Computed values

1. rocksalt KBr: PET-OMAD-S (machine-learned potential) (remark: without LO-TO splitting) highest zone-center phonon 109 cm-1 [lab value: KBr (Fm-3m): highest zone-centre phonon = 115 cm⁻¹ (film, far-infrared transmission)]
2. TaRe2 (P-3m1): DFT (PBEsol) (remark: without LO-TO splitting) highest zone-center phonon 196 cm-1
3. CdHgTe2 (P3m1): DFT (PBEsol) (remark: without LO-TO splitting) highest zone-center phonon 144 cm-1
4. hexagonal ZnS, under uniaxial strain of +0.5% in the [0001] direction: DFT (PBEsol) (remark: without LO-TO splitting) highest zone-center phonon 336 cm-1 [lab value: unstrained ZnS (F-43m): highest zone-centre phonon = 277.5 cm⁻¹ (16 K, Raman scattering)]
5. zincblende BAs, under uniaxial strain of +3.6% in the [111] direction, other dimensions fixed: PBE+D3 (remark: without LO-TO splitting) highest zone-center phonon 681 cm-1 [lab value: unstrained BAs (zinc blende, F-43m): highest zone-centre phonon = 698 cm⁻¹ (single crystal, 294 K, Raman spectroscopy)]
6. Al2PAs (R-3m): MACE-MPA-0 (machine-learned potential) (remark: without LO-TO splitting) highest zone-center phonon 286 cm-1
7. half-Heusler LiZnAs (F-43m), at 4 GPa: DFT (PBEsol) (remark: without LO-TO splitting) highest zone-center phonon 369 cm-1
8. Heusler InNi2Mg: PET-OMAD-S (machine-learned potential) (remark: without LO-TO splitting) highest zone-center phonon 288 cm-1
9. In2AlPSb2 (I-4m2): PET-OMat-S (machine-learned potential) (remark: without LO-TO splitting) highest zone-center phonon 313 cm-1
10. TiHfC2 (P4/nmm): MACE-MPA-0 (machine-learned potential) (remark: without LO-TO splitting) highest zone-center phonon 648 cm-1
11. B1 RbF, 2 GPa: DFT (PBEsol) (remark: without LO-TO splitting) highest zone-center phonon 172 cm-1 [lab value: RbF (Fm-3m) at ambient pressure: highest zone-centre phonon = 156 cm⁻¹ (far-infrared reflection)]
12. ZrTiN2 (P-6m2): MACE-MPA-0 (machine-learned potential) (remark: without LO-TO splitting) highest zone-center phonon 594 cm-1
13. PtHfSi (Pnma): PET-OMAD-S (machine-learned potential) (remark: without LO-TO splitting) highest zone-center phonon 381 cm-1
14. B2 AgMg, biaxial ε∥ = +3%, (001) plane: DFT (PBEsol) (remark: doubtful: the k-mesh, or the interpolation on it, may be too coarse; without LO-TO splitting) highest zone-center phonon 199 cm-1
15. ZnCdSSe (P3m1): DFT (PBEsol) (remark: without LO-TO splitting) highest zone-center phonon 278 cm-1
16. rock-salt YS (Fm-3m), at 1.5 GPa: DFT (LDA) (remark: without LO-TO splitting) highest zone-center phonon 316 cm-1